Simulation summary

compound  symmetry  case  functional  average volume per atom [Å3/atom]  measured
defect chalcopyrite Ga2ZnTe4  I-4  -  r2SCAN meta-GGA  30.8  -
Mo7TiCr8F48  R-3  -  r²SCAN+U  12.8  -
CaAl2As2  R-3m  -  r²SCANh  23.2  -
GaAlSbAs  R3m  -  r²SCAN+rVV10  25.8  -
Cd28Zn7O35C  R3  no spin  r2SCAN meta-GGA  15.4  -
Pt3La2Si  Pmc21  -  revTPSS  20.6  -
CdAu2GeTe2S2  C2  -  r²SCAN+rVV10  26.1  -
ThMg15  P-6m2  -  r2SCAN meta-GGA  23.9  -
Ti4As3  I-43d  -  r2SCAN meta-GGA  16.1  -
LiNa2Cl3  P-3m1  -  r2SCAN meta-GGA  20.2  -
TcSi23O48  P1  -  r2SCAN meta-GGA  23.5  -
Ba4MgC4N8F2  I-4  -  HSE06 hybrid DFT  17.9  -
HfSiO4  I41/amd  -  r2SCAN meta-GGA  10.8  volume 10.73 Å³/atom (diffraction)
Hf3ThN5  Cmcm  -  r2SCAN meta-GGA  12.9  -
Pd2Se  Pnma  -  r²SCAN+rVV10  16.4  -
AgInTe2  I-42d  -  r2SCAN meta-GGA  34.1  volume 33.02 Å³/atom (diffraction)
Sc24NiSe24S23  P1  -  r2SCAN meta-GGA  21.5  -
Ho3Te2  Pnma  -  r2SCAN meta-GGA  27.8  -
Ir2Si  Pnma  -  r2SCAN meta-GGA  13.4  -
Bi2ZnY6  P-62m  -  r2SCAN meta-GGA  29.0  -
Al3Ru4Ti  Im-3m  -  r2SCAN meta-GGA  13.5  -
malayaite (SnCaSiO5)  -  -  r²SCAN+rVV10  12.1  volume 12.17 Å³/atom (diffraction)
HgNi2Lu2  Cmmm  -  r2SCAN meta-GGA  18.8  -
SnInCuSe4  I-4  -  HSE06 hybrid DFT  27.4  -